{"formula": "Ca2N", "sg": "R-3m", "case": "at 3 GPa", "xc": "PBE", "DOS near E_F (about ±0.2 eV) [states/eV per atom]": 0.321, "mean Fermi velocity ⟨v_F⟩ [10⁵ m/s]": 4.309, "unscreened plasma energy averaged over polarisation directions [eV]": 2.662, "intraband plasma frequency ω_p (E ∥ ab) [eV]": 3.171, "Drude plasma energy ħω_p along the c axis [eV]": 1.076, "directionally averaged resistivity–mean free path product [10⁻¹⁶ Ω m²]": 30.15, "lab value": "Ca2N (R-3m) at ambient pressure: plasma energy 2.78 eV (Drude-Lorentz fit to reflectivity)"}
{"formula": "orthorhombic HfZrTi2Si4", "sg": "Pmmm", "case": "at 3 GPa", "xc": "PBEsol", "DOS near E_F (about ±0.2 eV) [states/eV per atom]": 0.500}
{"formula": "cubic CaP6", "sg": "Pm-3m", "xc": "MS2", "DOS near E_F (about ±0.2 eV) [states/eV per atom]": 0.424}
{"formula": "Ni3Cd3Te4", "sg": "Pm", "case": "-1.6% biaxial strain in the (010) plane", "xc": "r²SCAN+rVV10", "DOS near E_F (about ±0.2 eV) [states/eV per atom]": 0.457}
{"formula": "tetragonal Ti2CoCu", "sg": "P4/mmm", "case": "+1% uniaxial strain along [100]", "xc": "revPBE", "DOS near E_F (about ±0.2 eV) [states/eV per atom]": 1.151, "mean Fermi velocity ⟨v_F⟩ [10⁵ m/s]": 2.648}
{"formula": "rhombohedral AlTaW2Mo4", "sg": "R-3m", "xc": "PBE", "DOS near E_F (about ±0.2 eV) [states/eV per atom]": 0.703}
{"formula": "RuPd", "sg": "P4/mmm", "xc": "PBEsol", "DOS near E_F (about ±0.2 eV) [states/eV per atom]": 1.478, "mean Fermi velocity ⟨v_F⟩ [10⁵ m/s]": 4.104}
{"formula": "cubic vanadium(III) nitride", "case": "on the lattice of TiN", "xc": "r2SCAN", "DOS near E_F (about ±0.2 eV) [states/eV per atom]": 0.987, "mean Fermi velocity ⟨v_F⟩ [10⁵ m/s]": 2.888, "spin polarization ratio near the Fermi energy [%]": 70.93, "maximum site-projected spin moment [μ_B]": 1.457}
{"formula": "CoTiF6", "sg": "Fm-3m", "case": "-1.5% biaxial strain in the (001) plane", "xc": "PBEsol", "remark": "not the ground state", "DOS near E_F (about ±0.2 eV) [states/eV per atom]": 0.774, "spin polarization ratio near the Fermi energy [%]": -100, "maximum site-projected spin moment [μ_B]": 2.558, "energy difference ΔE with respect to the unstrained lattice [meV/atom]": 4.884, "half-trace of the in-plane stress tensor (compression negative) [GPa]": -4.024}
{"formula": "tetragonal iridium(IV) oxide", "sg": "P42/mnm", "xc": "r2SCAN", "DOS near E_F (about ±0.2 eV) [states/eV per atom]": 0.491}
{"formula": "tetragonal Na4OsN2S", "sg": "P4/mmm", "xc": "SCAN", "DOS near E_F (about ±0.2 eV) [states/eV per atom]": 0.146}
{"formula": "tetragonal AgTl", "sg": "P4/mmm", "xc": "RPBE", "DOS near E_F (about ±0.2 eV) [states/eV per atom]": 0.361}
{"formula": "HfZrNiP", "sg": "Pm", "xc": "PBE", "DOS near E_F (about ±0.2 eV) [states/eV per atom]": 0.684}
{"formula": "tetragonal HfTaC2", "sg": "P4/mmm", "case": "on the lattice of TiTaC2", "xc": "LDA (VWN)", "DOS near E_F (about ±0.2 eV) [states/eV per atom]": 0.257, "mean Fermi velocity ⟨v_F⟩ [10⁵ m/s]": 8.105}
{"formula": "trigonal V3RuCN3", "sg": "P3m1", "xc": "r²SCAN+rVV10", "DOS near E_F (about ±0.2 eV) [states/eV per atom]": 0.572}
{"formula": "monoclinic ZrW2Mo", "sg": "P2/m", "xc": "PBE", "DOS near E_F (about ±0.2 eV) [states/eV per atom]": 0.789, "mean Fermi velocity ⟨v_F⟩ [10⁵ m/s]": 4.908, "isotropic shear modulus μ (Hill approximation) [GPa]": 78.51, "E_VRH [GPa]": 210.3, "Voigt-Reuss-Hill Poisson ratio ν_VRH": 0.340, "longitudinal sound velocity v_l (polycrystalline) [km/s]": 4.898}
{"formula": "tetragonal FePtNi6", "sg": "P4/mmm", "case": "+1.12% shear strain between [100] and [001]", "xc": "r2SCAN", "DOS near E_F (about ±0.2 eV) [states/eV per atom]": 0.965, "spin polarization ratio near the Fermi energy [%]": -66.99, "maximum site-projected spin moment [μ_B]": 3.103}
{"formula": "hexagonal MgZn3B", "sg": "P6/mmm", "case": "at 6 GPa", "xc": "BLYP", "DOS near E_F (about ±0.2 eV) [states/eV per atom]": 0.304}
{"formula": "orthorhombic Ta2NbSi6", "sg": "C222", "xc": "TPSS", "DOS near E_F (about ±0.2 eV) [states/eV per atom]": 0.358}
{"formula": "trigonal NbMoCN", "sg": "P3m1", "case": "+3% uniaxial strain along [1-100], other dimensions held", "xc": "LDA", "DOS near E_F (about ±0.2 eV) [states/eV per atom]": 0.314}
{"formula": "monoclinic TiTaVSi6", "sg": "P2", "xc": "WC", "DOS near E_F (about ±0.2 eV) [states/eV per atom]": 0.299}
{"formula": "CoV2RuO6", "sg": "R3", "case": "+1% biaxial strain in the (0001) plane", "xc": "PBEsol", "DOS near E_F (about ±0.2 eV) [states/eV per atom]": 0.517, "spin polarization ratio near the Fermi energy [%]": 99.24, "maximum site-projected spin moment [μ_B]": 1.015, "energy difference ΔE with respect to the unstrained lattice [meV/atom]": 1.107, "half-trace of the in-plane stress tensor (compression negative) [GPa]": 1.928}
{"formula": "CaF2-type cobalt disilicide", "case": "at 6 GPa", "xc": "PBE", "DOS near E_F (about ±0.2 eV) [states/eV per atom]": 0.328, "mean Fermi velocity ⟨v_F⟩ [10⁵ m/s]": 7.662}
{"formula": "trigonal AgCuAl", "sg": "P3m1", "xc": "r²SCAN+rVV10", "DOS near E_F (about ±0.2 eV) [states/eV per atom]": 0.289, "mean Fermi velocity ⟨v_F⟩ [10⁵ m/s]": 9.588}